First-principles data

When PbSiGe2 in P3m1, No. 156 (-2.25% uniaxial strain along [11-20]) is calculated with PBEsol, the density of electronic states g(E) within roughly 0.2 eV on either side of the Fermi level is 0.150 states/eV per atom, the Fermi-surface average of vF is 4.433 10⁵ m/s, the strain-induced change in total energy is 3.804 meV/atom and the uniaxial stress σ (positive in tension) is -1.994 GPa.

When hexagonal WN in P-6m2, No. 187 is calculated with optB88-vdW, the mean atomic volume is 10 Å³ per atom. As measured, WN (P-6m2) has a volume of 10.23 Å³/atom (diffraction).

When AlW2 in Fmmm, No. 69 is calculated with LDA (VWN), the calculated energy gap is 0.0 eV.

We ran r²SCAN on AgPb in Pm-3m, No. 221 and found that its bulk modulus K is 61 GPa.